Simulation summary

| formula | symmetry | functional | remark | result | experiment |
|---|---|---|---|---|---|
| wurtzite CdS | - | r2SCAN+D3 | - | bulk modulus B 63 GPa | bulk modulus = 64.3 GPa |
| KPb2Cl5 | P21/c | r2SCANh | it relaxed far from the starting structure | bulk modulus B 24 GPa | - |
| Ca12Al14O33 | I-4 | r2SCAN+D4 | - | enthalpy of formation -3.32 eV/atom | Ca12Al14O33 (I-43d): formation enthalpy = -19430 kJ/mol (298 K) |
| zinc-blende GaSb | - | HSE06 hybrid DFT | - | enthalpy of formation -0.24 eV/atom | formation enthalpy = -41.84 kJ/mol (298 K) |
| Tl2S | R3 | r2SCAN-L | - | enthalpy of formation -0.46 eV/atom | Tl2S (R-3): formation enthalpy = -22.7 kcal/mol (298 K) |
| YbIn3 | Pm-3m | revPBE | - | lattice parameter a 4.723 angstrom | a = 4.616 Å (ordered Cu3Au type) |
| NaCl-type NaBr | - | revTPSS | - | lattice parameter a 5.996 angstrom | a = 5.96 Å (cubic, single crystal) |
| rock-salt LaS | Fm-3m | optB88-vdW | - | C33 203 GPa; C44 22.1 GPa; C66 22.1 GPa | - |
| NaBrO3 | P213 | r2SCAN+rVV10 | - | atomisation energy per atom 2.89 eV/atom | - |
| Heusler Ni2MnSn | - | r2SCAN+D3 | - | net magnetization 1.10 μ_B/atom | saturation moment per atom = 1.01 μB (L21) |
| TbN | Fm-3m | HSE06 hybrid DFT | - | enthalpy of formation -1.75 eV/atom | formation enthalpy = -332 kJ/mol (rock salt) |
| fluorite EuF2 | - | vdW-DF3-opt2 | the same as its TO mode, since it is a metal in this method | LO(Γ) frequency 177 cm-1 | zone-centre LO phonon = 347 cm⁻¹ (fluorite, 298 K) |
| gamma-InSe | R3m | DFT (PBE) | - | lattice parameter a 4.088 angstrom; unit-cell parameter c 28.018 angstrom | a = 4.001 Å (γ, single crystal) |
| Sr2SnS3F2 | Pnma | r2SCAN+rVV10 | - | enthalpy of formation -2.47 eV/atom | - |
| wurtzite-derived BeSiN2 | - | PBE+D3 | - | C33 524 GPa; C44 158 GPa; C66 185 GPa | - |
| rutile FeF2 | - | r2SCAN-L | - | enthalpy of formation -2.14 eV/atom | formation enthalpy = -712 kJ/mol (298 K, thermochemical tables) |
| Ba(N3)2 | P21/m | RPBE | - | lattice parameter a 5.620 angstrom; lattice parameter b 4.508 angstrom; unit-cell parameter c 10.143 angstrom; unit-cell angle β 98.63 degrees | a = 5.448, b = 4.399, c = 9.613 Å (single crystal, single-crystal X-ray diffraction, on the paper's own axes) |
| Cs2W3O9(TeO3) | P63 | SCAN | - | mean atomic volume 16.1 Å3/atom | volume = 16.03 Å³/atom (296 K, diffraction) |
| B1 HfC | - | rev-vdW-DF2 | - | bulk modulus B 248 GPa | bulk modulus = 241 GPa (298 K) |
| C15 GdFe2 | Fd-3m | revPBE+D3 | - | net magnetization 1.33 μ_B/atom | saturation moment per atom = 1.12 μB (C15) |
| Pd2Ga | Pnma | r2SCAN meta-GGA | - | lattice parameter a 5.558 angstrom; lattice parameter b 4.064 angstrom; unit-cell parameter c 7.813 angstrom | a = 5.483, b = 4.056, c = 7.786 Å (295 K, diffraction, on the paper's own axes) |
| RbTbSe2 | R-3m | vdW-DF2 | - | lattice parameter a 4.351 angstrom; unit-cell parameter c 24.196 angstrom | a = 4.22, c = 23.631 Å (153 K, diffraction) |
| CsCl-type RuGa | - | AM05 | - | mean atomic volume 13.3 Å3/atom | volume = 13.64 Å³/atom (diffraction) |
| ZnAl2O4 spinel | - | PBE0 | - | top Γ-point phonon frequency ν_max with the long-range dipole-dipole (LO-TO) correction 838 cm-1 | - |